Simulation summary

Compound, Space group, System, Functional, Remark, E_f [eV atom⁻¹], observed
Al3AsSb2, P3m1, -, PBE+D3(BJ), doubtful: it includes the strain energy of another functional's geometry, -0.16, -
orthorhombic platinum monosilicide, -, -, DFT-PBE, doubtful: it includes the strain energy of another functional's geometry, -0.62, formation enthalpy -120 kJ/mol (298.15 K)
LaOBiS2, -, freestanding sheet, PBEsol+D3(BJ), doubtful: it includes the strain energy of another functional's geometry, -1.78, -
TiHf3S8, P2/m, -, rev-vdW-DF2, -, -1.67, -
V2Te3, R-3, -, PET-OMat-S (machine-learned potential), -, -0.31, -
CdMnSe2, R3m, -, PW91, doubtful: it includes the strain energy of another functional's geometry, -0.50, -
CsK3Ag4O4, Imm2, -, MACE-MPA-0 (machine-learned potential), -, -0.88, -
MoSeTe, Pmn21, "freestanding sheet, 1L nanosheet", DFT (LDA), doubtful: it includes the strain energy of another functional's geometry, -0.36, -
antimony tritelluride, R-3m, "freestanding sheet, 1L nanosheet", PBE+D3(BJ), -, -0.03, -
TiHfN2, C2/m, -, DFT-PBEsol, -, -1.95, -
MgCdZn2O4, Amm2, -, DFT-PBEsol, -, -1.60, -
PbSnSSe, -, freestanding sheet, DFT-PBEsol, -, -0.40, -